formula & symmetry & measured & method & result \\
\hline
monoclinic thallium zirconium selenide (Tl$_{2}$ZrSe$_{3}$) & P2$_{1}$/m & - & HSEsol & calculated min. direct gap 0.82 eV; calculated SOC-corrected band gap 0.73 eV; density 7.39 g/cm^3 \\
scheelite-type SrMoO$_{4}$ & I4$_{1}$/a & - & HSE06 & calculated min. direct gap 5.25 eV; calculated SOC-corrected band gap 5.24 eV \\
cubic pyrochlore Ca$_{2}$Ta$_{2}$O$_{7}$ & - & - & HSE06 & calculated min. direct gap 3.79 eV \\
tetragonal Mg$_{2}$GeSiP$_{4}$ & I-4 & - & HSE06 & calculated min. direct gap 2.10 eV \\
monoclinic Cr$_{2}$(PO$_{4}$)(P$_{2}$O$_{7}$) & C2/c & - & r²SCANh & calculated min. direct gap 0.54 eV; density 3.27 g/cm^3; energy relative to the most stable decomposition products 32 meV atom⁻¹ \\
cubic cadmium oxide (CdO) & Fm-3m & smallest direct gap 2.28 eV (100 K, thermoreflectance), density 8.2386 g/cm³ (monteponite, X-ray) & HSE06 & calculated min. direct gap 2.27 eV; density 8.18 g/cm^3; energy relative to the most stable decomposition products -302 meV atom⁻¹ \\
hexagonal Ca$_{3}$AsP$_{2}$ & P-62m & - & HSE06 & calculated min. direct gap 1.73 eV \\
tetragonal LiBeAsO$_{4}$ & I-4 & - & HSE06 & calculated min. direct gap 6.89 eV \\
tetragonal Ba$_{2}$OTe & P4/nmm & optical gap 3.0 eV (approximate value) & HSE06 & calculated min. direct gap 2.65 eV \\
triclinic Ba$_{4}$Sr$_{2}$Y$_{3}$Sb$_{3}$O$_{18}$ & P1 & - & HSE06 & calculated min. direct gap 5.69 eV; calculated SOC-corrected band gap 5.70 eV \\
monoclinic lithium lead oxide (Li$_{2}$PbO$_{3}$) & C2/c & - & HSE06 & calculated min. direct gap 2.48 eV \\
RbK2Au3P2 & R-3m & - & HSE06 & calculated min. direct gap 1.66 eV; calculated SOC-corrected band gap 1.42 eV \\